{"formula": "ordered MoS1.5Se0.5", "sg": "#8", "case": "2D sheet, thickness 1 layer", "xc": "HSE06@PBE", "computed Eg (direct) [eV]": 2.230}
{"formula": "BiSbSeTe2", "sg": "#160", "case": "2D sheet, 3 layers thick", "xc": "RPBE+D3", "computed Eg (direct) [eV]": 0.372}
{"formula": "monoclinic NaOH", "xc": "HSE06@PBE", "computed Eg (direct) [eV]": 4.883}
{"formula": "(100)-oriented ordered In0.8Ga0.2As surface", "sg": "#44", "case": "6.5 Å thick", "xc": "PBE", "computed Eg (direct) [eV]": 0.708, "observed": "In0.8Ga0.2As (alloy, F-43m): band gap 0.51 eV (film, 300 K, direct; epitaxial single crystal on (100) GaAs, n = 1e17-1e18 cm-3, electroreflectance)"}
{"formula": "ordered HfS0.5Se1.5", "sg": "#12", "xc": "HSE06@PBE", "computed Eg (direct) [eV]": 1.193, "observed": "HfS0.5Se1.5 (alloy, P-3m1): band gap 1.35 eV (300 K, optical absorption edge)"}
{"formula": "ZrNCl", "sg": "#166", "case": "2D sheet, thickness 1 layer", "xc": "vdW-DF-cx", "computed Eg (direct) [eV]": 2.126, "observed": "bulk ZrNCl (R-3m): smallest direct gap 3.4 eV (at an unstated temperature, by optical absorption)"}
{"formula": "(110)-oriented ordered Cd0.5Zn0.5Te surface", "sg": "#122", "case": "4.5 Å thick", "xc": "HSE06@PBE", "computed Eg (direct) [eV]": 2.909}
{"formula": "PNbS4", "sg": "I-4", "case": "(100) surface, 11.3 Å film", "xc": "HSE06", "remark": "doubtful: the cells may differ in a second way, such as a distortion that only some of them made, so their differences needn't come from the stated change", "computed Eg (direct) [eV]": 1.727}
{"formula": "(11-20)-oriented PbCdSSe surface", "sg": "#160", "case": "4.2 Å thick", "xc": "PBE0@PBE", "computed Eg (direct) [eV]": 3.439}
{"formula": "(100)-oriented Pb6S5Se surface", "sg": "#12", "case": "12.8 Å thick", "xc": "LAK", "computed Eg (direct) [eV]": 1.608}
{"formula": "MgCdTe2", "sg": "I-42d", "case": "(110) surface, 4.6 Å film", "xc": "optB88-vdW", "computed Eg (direct) [eV]": 2.611}
{"formula": "BiSbSe3", "sg": "#160", "case": "2D sheet, thickness 1 layer", "xc": "HSEsol", "computed Eg (direct) [eV]": 1.445}
{"formula": "(110)-oriented alpha-CuInSe2 surface", "case": "6.1 Å thick", "xc": "r2SCAN", "computed Eg (direct) [eV]": 1.246, "observed": "bulk CuInSe2 (chalcopyrite, I-42d): band gap 1.05 eV (direct)"}
{"formula": "(010)-oriented Cd3ZnSe2Te2 surface", "sg": "#8", "case": "6.6 Å thick", "xc": "HSE06@PBE", "computed Eg (direct) [eV]": 2.185}
{"formula": "rhombohedral MoS2", "case": "2D sheet, 2 layers thick", "xc": "HSE06@PBE", "remark": "doubtful: the step to a band edge, which was taken from another method's bands, may not hold here", "computed Eg (direct) [eV]": 2.266}
{"formula": "(110)-oriented zinc blende AlAs surface", "case": "8.0 Å thick", "xc": "HSE06", "computed Eg (direct) [eV]": 2.347, "observed": "bulk AlAs (zincblende, F-43m): smallest direct gap 3.1 eV (low temperature)"}
{"formula": "In6Se3Te2S", "sg": "#8", "xc": "HSE06@PBE", "computed Eg (direct) [eV]": 0.851}
{"formula": "(100)-oriented RbO surface", "sg": "#71", "case": "8.3 Å thick", "xc": "HSE06@PBE", "computed Eg (direct) [eV]": 2.401}
{"formula": "(001)-oriented MgHf2O5 surface", "sg": "#63", "case": "15.5 Å thick", "xc": "HSE06@PBE", "computed Eg (direct) [eV]": 5.426}
{"formula": "(110)-oriented B1 YN surface", "case": "6.9 Å thick", "xc": "LDA", "computed Eg (direct) [eV]": 0.979, "observed": "bulk YN (Fm-3m): smallest direct gap 1.45 eV (powder, optical absorption edge)"}
{"formula": "(010)-oriented cotunnite SrF2 surface", "case": "7.5 Å thick", "xc": "LDA", "computed Eg (direct) [eV]": 6.225}
{"formula": "(010)-oriented Pb3Cd2Se5 surface", "sg": "#12", "case": "12.0 Å thick", "xc": "HSEsol", "computed Eg (direct) [eV]": 1.726}
{"formula": "Hg3S2Se", "sg": "Cm", "case": "(010) surface, 19.0 Å film", "xc": "HSE06", "computed Eg (direct) [eV]": 0.809}
{"formula": "ordered Sn0.5Ge0.5Se2", "sg": "#12", "case": "2D sheet, thickness 1 layer", "xc": "PBE+D3(BJ)", "computed Eg (direct) [eV]": 0.391}
{"formula": "TaIrS4", "sg": "#31", "case": "2D sheet, thickness 1 layer", "xc": "PBE0@PBE", "computed Eg (direct) [eV]": 1.972}
{"formula": "MgO", "sg": "#225", "xc": "HSE06", "computed Eg (direct) [eV]": 6.446, "observed": "band gap 7.6 eV"}
{"formula": "(11-20)-oriented Al2NP surface", "sg": "#160", "case": "8.6 Å thick", "xc": "PBEsol", "computed Eg (direct) [eV]": 0.913}
{"formula": "Sb6SSe4Te4", "sg": "#8", "xc": "HSE06@PBE", "computed Eg (direct) [eV]": 0.428}
{"formula": "sinoite (Si2N2O)", "xc": "HSE06@PBE", "computed Eg (direct) [eV]": 6.604}
{"formula": "hexagonal Y2O2S", "sg": "P-3m1", "case": "(11-20) surface, 3.8 Å film", "xc": "HSE06@PBE", "computed Eg (direct) [eV]": 3.923}
{"formula": "ordered Si0.5Ge0.5", "sg": "#186", "xc": "GLLB-SC", "computed Eg (direct) [eV]": 0.624}
{"formula": "HgZnS2", "sg": "P3m1", "case": "(11-20) surface, 5.9 Å film", "xc": "HSE06@PBE", "computed Eg (direct) [eV]": 2.805}